{"formula": "Hg3S5SeZn3", "sg": "P3m1", "case": "ε_biax = -1% in the (0001) plane", "xc": "Stillinger-Weber (force field)", "volume [Å³ per atom]": 22.5}
{"formula": "B2 RuTi", "sg": "Pm-3m", "case": "+1% [001] uniaxial strain", "xc": "PBE", "volume [Å³ per atom]": 14.7, "experimental value": "unstrained RuTi (Pm-3m): volume = 14.47 Å³/atom (diffraction)"}
{"formula": "Ge4Ni2PdPt", "sg": "Pm", "case": "ε_biax = +2.25% in the (001) plane", "xc": "MACE-MPA-0 (machine-learned potential)", "volume [Å³ per atom]": 15.5}
{"formula": "HgSeTeZn", "sg": "R3m", "case": "-2% [0001] uniaxial strain", "xc": "MACE-MPA-0 (machine-learned potential)", "volume [Å³ per atom]": 30.0}